DFT results

DD-r2SCANH run on Sr2CuInO3S (P4/nmm), Ba substituting for Sr (4-fold site), 1 in 8 finished: calculated maximum gap around the Fermi energy = 2.328 eV, calculated energy of the lowest unoccupied state relative to the highest occupied state = 2.328 eV; vs experimental value: undoped Sr2CuInO3S (P4/nmm): band gap = 2.29 eV (powder, diffuse reflectance)
HSE06 run on monoclinic SrPdF5 (C2/c, #15) (remark: doubtful: a missing or small moment may come from starting with too little spin, or none) finished: calculated maximum gap around the Fermi energy = 1.109 eV, calculated energy of the lowest unoccupied state relative to the highest occupied state = 0.000 eV
PBEsol+D3 run on chalcopyrite zinc silicon diphosphide, Cl replacing P (ClP), 1/16 substitution finished: calculated maximum gap around the Fermi energy = 0.639 eV, calculated energy of the lowest unoccupied state relative to the highest occupied state = 0.365 eV; vs experimental value: undoped ZnSiP2 (I-42d): band gap = 2.07 eV (experimental pseudodirect gap quoted from Landolt-Börnstein)
HSE06 run on tetragonal Ba2Ag2SeTeF2 (P4mm, #99), Br replacing Se (BrSe), 1/4 substitution finished: calculated maximum gap around the Fermi energy = 1.860 eV, calculated energy of the lowest unoccupied state relative to the highest occupied state = 0.000 eV